At the HSE level, AlGa₄NP₃Sb (space group Cm) shows a computed energy band gap of 0.00 eV.

At the HSE level, Fe₂MnNi (space group P4/mmm) (pressure: 2.5 GPa) shows a softest optical mode frequency at q = 0 (negative if unstable) of 173.2 cm^-1.

At the LDA (VWN) level, Br₃ClPb₄Te₂ (space group Cm) shows a computed energy band gap of 1.60 eV.

According to HSE, CoPt₅ (space group P4/mmm) has a V/N of 14.8 Å³/atom.

At the HSE level, K₂SnTe₄Zn₂ (space group C2/m) shows a formation energy per atom of -0.73 eV per atom.

According to r²SCAN, Gd2Ni2GeSi (space group P-6m2) has a transverse sound velocity vt of the polycrystalline aggregate of 2.124 km/s and a θD from elastic constants of 267.1 K.

At the GGA-PBEsol level, orthorhombic tungsten monoboride (+1% [001] uniaxial strain) shows a V/N of 10.3 Å³/atom. Experimentally, unstrained WB (I41/amd) has a volume of 10.27 Å³/atom (diffraction).

According to PET-OMat-S (machine-learned potential), Pb₂PtRhTi₂ (space group P-6m2) has a bulk modulus B of 120 GPa.